C15 ScIr2 (Fd-3m); BEEF-vdW; cell volume per atom 17.0 Å^3/atom; vs expt.: volume = 16.53 Å³/atom (diffraction)
L12 Cu3Au; optB86b-vdW; cell volume per atom 13.2 Å^3/atom; vs expt.: volume = 13.08 Å³/atom (diffraction)
Be (P63/mmc); r2SCAN+rVV10; cell volume per atom 7.9 Å^3/atom; vs expt.: volume = 8.11 Å³/atom (diffraction)
Cr2(SO4)3 (#148); r2SCAN+D4; cell volume per atom 12.2 Å^3/atom; vs expt.: volume = 12.30 Å³/atom (diffraction)
CsCl-type TiFe; RPBE; cell volume per atom 13.2 Å^3/atom; vs expt.: volume = 13.18 Å³/atom (diffraction)
columbite NiNb2O6; PBE+D3 (remark: D3 may have made this false); cell volume per atom 11.1 Å^3/atom; vs expt.: volume = 11.16 Å³/atom (diffraction)
Ni2P (#189); optB86b-vdW; cell volume per atom 11.0 Å^3/atom; vs expt.: volume = 11.17 Å³/atom (diffraction)
SrB6 (Pm-3m); r2SCAN; cell volume per atom 10.5 Å^3/atom